Ta10HfO25 (space group P-4m2, no. 115); r²SCAN; volume 14 Å³ per atom
K2ClF6H (space group P21/c, no. 14); HSE06; volume 17 Å³ per atom
Zr2RuCu (space group Fm-3m); r²SCAN; volume 17 Å³ per atom
TlRhCs2H6 (space group Fm-3m, no. 225); r2SCAN+rVV10; volume 16 Å³ per atom
Ga2IBr (space group Amm2, no. 38); r2SCAN+rVV10; volume 32 Å³ per atom
Ta3Li11O9F4 (space group Cm, no. 8); r2SCAN+rVV10; volume 9 Å³ per atom
Th2RuSi3 (space group Imm2); r2SCAN+rVV10; volume 20 Å³ per atom
Ga2TiF6 (space group R3m); PBEsol; volume 20 Å³ per atom
ZnIn2ZrS5 (space group P3m1); r2SCAN+rVV10; volume 24 Å³ per atom
AuK2As (space group Cmcm, no. 63); r2SCAN+rVV10; volume 29 Å³ per atom
Zr3Ac2O9 (space group P-1, no. 2); r²SCAN; volume 14 Å³ per atom
Al2CuSrSi (space group I4mm, no. 107); r²SCAN; volume 19 Å³ per atom
TlZr2Mg (space group Fm-3m, no. 225); r²SCAN; volume 22 Å³ per atom
NbY4Te5 (space group I4/m, no. 87); r²SCAN; volume 29 Å³ per atom
Cs3Bi2Br9 (space group P-3m1); r2SCAN+rVV10; volume 38 Å³ per atom [measured: volume = 38.79 Å³/atom (diffraction)]
L12 LaSn3 (space group Pm-3m); r²SCAN; volume 28 Å³ per atom [measured: volume = 27.17 Å³/atom (diffraction)]
CuLiO (space group I4/mmm, no. 139); rev-vdW-DF2; volume 11 Å³ per atom [measured: volume = 11.50 Å³/atom (diffraction)]
thortveitite (Sc2Si2O7) (space group C2/m, no. 12); r²SCAN; volume 12 Å³ per atom [measured: volume = 11.47 Å³/atom (diffraction)]
Hg6ZrCa (space group Fm-3m, no. 225); r²SCAN; volume 23 Å³ per atom
NaCu2NbS4 (space group Ama2); r2SCAN+rVV10; volume 23 Å³ per atom [measured: volume = 23.76 Å³/atom (293 K, diffraction)]
Ni2HfSb (space group P63/mmc); r²SCAN; volume 16 Å³ per atom
NbO2Br2 (space group P-1); r2SCAN+D4; volume 21 Å³ per atom
KCl3 (space group Pnma); HSE06; volume 29 Å³ per atom
RaAg2 (space group P6/mmm); r²SCAN; volume 32 Å³ per atom
ThSe2Cl2 (space group C2/m); r2SCAN+rVV10; volume 29 Å³ per atom
KCuZrTe3 (space group Cmcm); r2SCAN+rVV10; volume 29 Å³ per atom
BeS (space group P63mc); r2SCAN+rVV10; volume 14 Å³ per atom
Ba2Se3S (space group Fmm2, no. 42); r2SCAN+rVV10; volume 30 Å³ per atom
LiIrS2 (space group R-3m); r²SCAN; volume 16 Å³ per atom
Sr2NbO4 (space group I4/mmm); r2SCAN+rVV10; volume 14 Å³ per atom
Na2CaHfO4 (space group C2); r²SCAN; volume 13 Å³ per atom
V4TiB4P3 (space group P3m1, no. 156); r2SCAN+rVV10; volume 11 Å³ per atom